First-principles data

We ran r2SCAN on Ti7TaN8 [Fm-3m] and found that its plasma frequency is 7.8 eV, its root-mean-square Fermi velocity is 0.74 ×10⁶ m/s, its DOS at EF summed over both spin channels is 0.41 per eV per atom, its λ is 0.94, its transport e-ph coupling strength (λtr) is 1.27 and its phonon energy at which the cumulative transport electron-phonon coupling reaches half its total is 24 meV. We ran r2SCAN on In1 N1 Zr2 [R-3m] and found that its plasma frequency is 3.9 eV, its root-mean-square Fermi velocity is 0.50 ×10⁶ m/s, its DOS at EF summed over both spin channels is 0.41 per eV per atom, its λ is 0.45, its transport e-ph coupling strength (λtr) is 0.44 and its phonon energy at which the cumulative transport electron-phonon coupling reaches half its total is 21 meV. We ran PBEsol on Mn3PdN antiperovskite and found that its Drude plasma frequency for carriers of each spin separately is 1.9 eV, its Fermi-level DOS for each spin direction is 0.40 per eV per atom, its electron-phonon coupling strength for carriers of either spin is 0.43 and its electron–phonon transport coupling constant λtr for carriers of either spin is 0.47. We ran r2SCAN on theta-copper dialuminide [I4/mcm] and found that its plasma frequency is 8.7 eV, its root-mean-square Fermi velocity is 1.16 ×10⁶ m/s, its DOS at EF summed over both spin channels is 0.31 per eV per atom, its λ is 0.41, its transport e-ph coupling strength (λtr) is 0.39 and its phonon energy at which the cumulative transport electron-phonon coupling reaches half its total is 22 meV. When As1 Pd5 Sc1 [P4/mmm] is calculated with r2SCAN, the plasma frequency is 3.1 eV, the root-mean-square Fermi velocity is 0.51 ×10⁶ m/s, the DOS at EF summed over both spin channels is 0.23 per eV per atom, the λ is 0.17, the transport e-ph coupling strength (λtr) is 0.15 and the phonon energy at which the cumulative transport electron-phonon coupling reaches half its total is 15 meV. We ran PBEsol+SOC on Bi3 Sc4 Te1 [Cmmm] and found that its ħω_p,a is 3.4 eV, its ωp (E ∥ b) is 3.4 eV and its Drude plasma energy ħω_p in the c direction is 3.4 eV. We ran r2SCAN on In2 Yb1 [P63/mmc] and found that its ħω_p,a is 2.7 eV and its Drude plasma energy ħω_p in the c direction is 1.7 eV. When NdNi2In [Pmma] is calculated with r2SCAN, the ħω_p,a is 3.9 eV, the ωp (E ∥ b) is 4.0 eV and the Drude plasma energy ħω_p in the c direction is 3.3 eV. When Cu1 Mg3 Y3 Zn2 [P-62m] is calculated with r2SCAN, the ħω_p,a is 2.9 eV and the Drude plasma energy ħω_p in the c direction is 4.8 eV. When Al2 Mg1 Si2 [P-3m1] is calculated with r2SCAN, the plasma frequency is 1.9 eV, the root-mean-square Fermi velocity is 0.44 ×10⁶ m/s, the DOS at EF summed over both spin channels is 0.13 per eV per atom, the λ is 0.26, the transport e-ph coupling strength (λtr) is 0.24 and the phonon energy at which the cumulative transport electron-phonon coupling reaches half its total is 19 meV. We ran r2SCAN on rocksalt scandium monosulfide and found that its plasma frequency is 6.7 eV, its root-mean-square Fermi velocity is 0.77 ×10⁶ m/s, its DOS at EF summed over both spin channels is 0.51 per eV per atom, its λ is 0.89, its transport e-ph coupling strength (λtr) is 1.36 and its phonon energy at which the cumulative transport electron-phonon coupling reaches half its total is 14 meV. As measured, ScS (Fm-3m) has an electron–phonon coupling constant of 0.61 (rocksalt, ceramic, by McMillan's formula, specific heat with McMillan formula). We ran r2SCAN on YCu2Ge2 [I4/mmm] and found that its plasma frequency is 4.8 eV, its root-mean-square Fermi velocity is 0.79 ×10⁶ m/s, its DOS at EF summed over both spin channels is 0.23 per eV per atom, its λ is 0.27, its transport e-ph coupling strength (λtr) is 0.27 and its phonon energy at which the cumulative transport electron-phonon coupling reaches half its total is 15 meV. We ran r2SCAN on B2 Pd7 Sr3 [R-3m] and found that its plasma frequency is 2.7 eV, its root-mean-square Fermi velocity is 0.48 ×10⁶ m/s, its DOS at EF summed over both spin channels is 0.22 per eV per atom, its λ is 0.16, its transport e-ph coupling strength (λtr) is 0.15 and its phonon energy at which the cumulative transport electron-phonon coupling reaches half its total is 15 meV. We ran r2SCAN on HfGa2 [I41/amd] and found that its plasma frequency is 4.2 eV, its root-mean-square Fermi velocity is 0.63 ×10⁶ m/s, its DOS at EF summed over both spin channels is 0.30 per eV per atom, its λ is 0.35, its transport e-ph coupling strength (λtr) is 0.36 and its phonon energy at which the cumulative transport electron-phonon coupling reaches half its total is 14 meV. We ran r2SCAN on B1 Pd2 [Pnnm] and found that its plasma frequency is 5.8 eV, its root-mean-square Fermi velocity is 0.79 ×10⁶ m/s, its DOS at EF summed over both spin channels is 0.27 per eV per atom, its λ is 0.33, its transport e-ph coupling strength (λtr) is 0.35 and its phonon energy at which the cumulative transport electron-phonon coupling reaches half its total is 11 meV. We ran r2SCAN on ZrSiSe [P4/nmm] and found that its plasma frequency is 2.0 eV, its root-mean-square Fermi velocity is 0.64 ×10⁶ m/s, its DOS at EF summed over both spin channels is 0.07 per eV per atom, its λ is 0.08, its transport e-ph coupling strength (λtr) is 0.08 and its phonon energy at which the cumulative transport electron-phonon coupling reaches half its total is 27 meV. When Al1 Co1 Ga4 [I4/mcm] is calculated with r2SCAN, the ħω_p,a is 2.8 eV and the Drude plasma energy ħω_p in the c direction is 3.2 eV. When Sr2Rh2Zn3 [C2/m] is calculated with r2SCAN, the plasma frequency is 3.8 eV, the root-mean-square Fermi velocity is 0.53 ×10⁶ m/s, the Allen–Dynes logarithmically averaged phonon energy is 12 meV, the coupling-weighted RMS phonon energy is 14 meV, the λ⟨(ħω)²⟩ is 61 meV² and the median phonon energy weighted by α²F(ω)/ω is 12 meV. We ran r2SCAN on In1 Pt1 Sc1 [P-62m] and found that its plasma frequency is 3.8 eV, its root-mean-square Fermi velocity is 0.35 ×10⁶ m/s, its DOS at EF summed over both spin channels is 0.84 per eV per atom, its λ is 0.69, its transport e-ph coupling strength (λtr) is 0.74 and its phonon energy at which the cumulative transport electron-phonon coupling reaches half its total is 11 meV. When D03 TaW3 is calculated with PBEsol+SOC, the plasma frequency is 6.8 eV, the root-mean-square Fermi velocity is 0.84 ×10⁶ m/s, the Allen–Dynes logarithmically averaged phonon energy is 18 meV, the coupling-weighted RMS phonon energy is 20 meV, the λ⟨(ħω)²⟩ is 81 meV² and the median phonon energy weighted by α²F(ω)/ω is 20 meV. We ran PBEsol+SOC on ordered W0.75Mo0.25 [I4/mmm] and found that its plasma frequency is 7.0 eV, its root-mean-square Fermi velocity is 0.82 ×10⁶ m/s, its DOS at EF summed over both spin channels is 0.44 per eV per atom, its λ is 0.29, its transport e-ph coupling strength (λtr) is 0.27 and its phonon energy at which the cumulative transport electron-phonon coupling reaches half its total is 21 meV. We ran r2SCAN on Si2 Ti3 [P4/mbm] and found that its plasma frequency is 3.5 eV, its root-mean-square Fermi velocity is 0.31 ×10⁶ m/s, its Allen–Dynes logarithmically averaged phonon energy is 28 meV, its coupling-weighted RMS phonon energy is 32 meV, its λ⟨(ħω)²⟩ is 320 meV² and its median phonon energy weighted by α²F(ω)/ω is 26 meV.